Simulation summary

* rhombohedral In3Ga2Sb5 (R3m): r2SCAN+SOC electronic density of states near the Fermi level (within about 0.2 eV) 0.021 states/eV per atom
* Ta3Ge4Si2 (C222): PET-MAD-S 1.6 (machine-learned potential) cell volume per atom 15.4 Å^3/atom
* tetragonal Sc3InAlN5 (I4mm): DFT-PBEsol lowest zone-centre optic mode frequency (negative when imaginary) -68.81 cm-1
* tetragonal CoPdPt2N (P4/mmm), using the CoPdNi2N cell parameters: DFT-PBEsol magnetization M 0.32 μB/atom
* tetragonal Ti3NbMoGe3 (P4mm): optB86b-vdW electronic density of states near the Fermi level (within about 0.2 eV) 0.829 states/eV per atom, spin polarization near the Fermi level -9.29 %, maximum local spin moment 0.320 Bohr magnetons
* Mg2CdSe2Te (Cmc21): DFT-r2SCAN cell volume per atom 29.2 Å^3/atom
* tetragonal MgZnPb2As4 (I-4): PET-OMat-S (machine-learned potential) enthalpy of formation -0.08 eV atom⁻¹
* orthorhombic GaAl4N5 (Immm), uniaxial strain ∥ [010]: +3%: DFT-r2SCAN lowest zone-centre optic mode frequency (negative when imaginary) 176.3 cm-1, average κ_L at 300 K 24.24 W/m·K, isotropic average of the lattice thermal conductivity tensor at 300 K in the absence of isotopic disorder 24.36 W/m·K
* Ge3Si5 (R3m): DFT-PBEsol lowest zone-centre optic mode frequency (negative when imaginary) 65.81 cm-1
* chalcostibite CuSbS2, uniaxial strain ∥ [001]: +0.5%: DFT-HSE06 calculated minimum direct energy gap 1.611 eV; vs expt.: unstrained CuSbS2 (orthorhombic chalcostibite, Pnma): smallest direct gap 1.41 eV (powder, UV-VIS-NIR diffuse reflectance)
* orthorhombic Lu2InGaN4 (Amm2): DFT-r2SCAN directionally averaged hole effective mass (harmonic mean) 1.170 m₀
* cubic ScZrNi2 (Fm-3m): WC electronic density of states near the Fermi level (within about 0.2 eV) 0.875 states/eV per atom, average Fermi velocity 3.814 10⁵ m/s
* Hf3PtSe8 (P-3m1), -1.6% biaxial strain in the (0001) plane: HSE06+D3(BJ) lowest zone-centre optic mode frequency (negative when imaginary) 20.48 cm-1
* 3R-WSe2 (R3m): rVV10 E − E_2H 1.25 meV/atom
* triclinic AsCl2Br (P1): HLE17 calculated electronic band gap 3.71 eV
* orthorhombic BaCaZnBi2 (Cmc2_1), under biaxial strain of +0.5% in the (001) plane: vdW-DF3-opt2 (remark: without LO-TO splitting) highest Γ-point phonon frequency 214 cm-1
* rhombohedral Sc2GeSe (R-3m): DFT (LDA) (remark: without LO-TO splitting) highest Γ-point phonon frequency 269 cm-1
* Ga3AlBSb5 (R3m): DFT-PBEsol (remark: without LO-TO splitting) highest Γ-point phonon frequency 536 cm-1
* CdHg2SnTe4 (I-4): r2SCAN+D3(BJ)-ATM directionally averaged hole effective mass (harmonic mean) 0.645 m₀
* tetragonal CaCuGeSi2 (I4mm): DFT-r2SCAN bulk resistivity at room temperature 20.3 μΩ cm
* rhombohedral Sc2OSeF2 (R-3m): r2SCAN+rVV10 directionally averaged hole effective mass (harmonic mean) 0.668 m₀
* Fr3YF6 (I4/m): DFT-PBEsol cell volume per atom 24.3 Å^3/atom
* rhombohedral BaPbF6 (R-3): DFT-r2SCAN lowest zone-centre optic mode frequency (negative when imaginary) 91.27 cm-1, mean electronic dielectric constant ε_∞ 2.585, directionally averaged long-wavelength refractive index 1.608, extraordinary minus ordinary refractive index 0.057
* cubic CaLaPdZn (F-43m): DFT-HSE06 single-crystal elastic constant C44 21.60 GPa, Poisson's ratio ν_H in the Hill approximation 0.321, polycrystalline P-wave velocity 3.667 km/s, polycrystalline transverse sound velocity 1.882 km/s, Debye temperature from elastic constants 215.2 K
* wurtzite CdS (P6_3mc), pressurized to 3 GPa: DD-r2SCANH calculated minimum direct energy gap 2.689 eV; vs expt.: CdS (P63mc) at ambient pressure: band gap 2.42 eV (bulk)
* rhombohedral Sr2PtRh3 (R-3m): WC (remark: doubtful: it includes the strain energy of another functional's geometry) enthalpy of formation -0.46 eV atom⁻¹
* orthorhombic Ba2Cu3S5 (Cmmm): MACE-MPA-0 (machine-learned potential) lowest zone-centre optic mode frequency (negative when imaginary) 17.81 cm-1
* tetragonal Bi2O2Te (I4/mmm), uniaxial strain ∥ [001]: +1%: DFT-PBEsol lowest zone-centre optic mode frequency (negative when imaginary) 53.25 cm-1
* BaSr3S4 (Cmmm): r2SCAN0 calculated minimum direct energy gap 4.252 eV
* orthorhombic CrIrTe (Cmcm), shear strain of +1.2% between the [010] and [001] directions: DFT (LDA) calculated electronic band gap 0.00 eV
* tetragonal Au3Hg2In3Te8 (P-4), using the Ag3Hg2In3Te8 cell parameters: DFT-PBEsol (remark: without LO-TO splitting) highest Γ-point phonon frequency 161 cm-1
* trigonal InAl5As3Sb3 (P3m1): r2SCAN-L cell volume per atom 27.0 Å^3/atom